Computed values

| Formula | Space group | System | Functional | Remark | Result | lab value |
|---|---|---|---|---|---|---|
| TiTa2W2Cr | C2/m | +1.2% uniaxial strain along [100] | PBEsol | - | DOS near EF (about ±0.2 eV) 0.440 states/eV per atom; E_strained − E_unstrained 1.915 meV/atom; uniaxial tensile stress (negative in compression) 3.183 GPa | - |
| Hf2ZrTiS8 | P2/m | -3% (001) biaxial strain | PBE+D3(BJ) | - | E_strained − E_unstrained 21.63 meV/atom; average in-plane stress (tensile positive) -5.713 GPa | - |
| Fe2CoPdB4 | Pm | - | PET-OMat-S (machine-learned potential) | - | lowest q = 0 optical phonon frequency ν_opt (minus sign if imaginary) 145.7 cm⁻¹ | - |
| zinc-blende ZnS | F-43m | - | PBEsol | - | volume 19.1 Å³ per atom | volume 20.51 Å³/atom (diffraction) |
| MgZn4S5 | R3m | +3% (0001) biaxial strain | PBE0 | - | theoretical band gap 3.71 eV | - |
| GeSb2Te4 | - | nanosheet | LDA | doubtful | IP 5.35 eV | - |
| Ni2InSb | P21 | - | MACE-MPA-0 (machine-learned potential) | - | volume 16.8 Å³ per atom | - |
| Pt2SSeTe2 | Pm | -2% biaxial strain in the (001) plane | optB88-vdW | - | DOS near EF (about ±0.2 eV) 0.295 states/eV per atom; E_strained − E_unstrained 5.896 meV/atom; average in-plane stress (tensile positive) -2.124 GPa | - |
| rock-salt HgTe | Fm-3m | - | MS2 | - | DOS near EF (about ±0.2 eV) 0.585 states/eV per atom; Fermi velocity averaged over the Fermi surface 7.918 10⁵ m/s | - |
| HfVTi2O8 | P2 | - | PBEsol | - | volume 11.8 Å³ per atom | - |
| anatase TiO2 | I41/amd | -2% biaxial strain in the (001) plane | PBEsol+D3(BJ) | without LO-TO splitting | highest phonon wavenumber at q = 0 (without LO–TO splitting) 676 cm⁻¹ | unstrained TiO2 (anatase, I41/amd): highest zone-centre phonon 639 cm⁻¹ (powder, Raman) |
| rocksalt YS | Fm-3m | - | LDA | - | formation energy from the elements -2.30 eV/atom | - |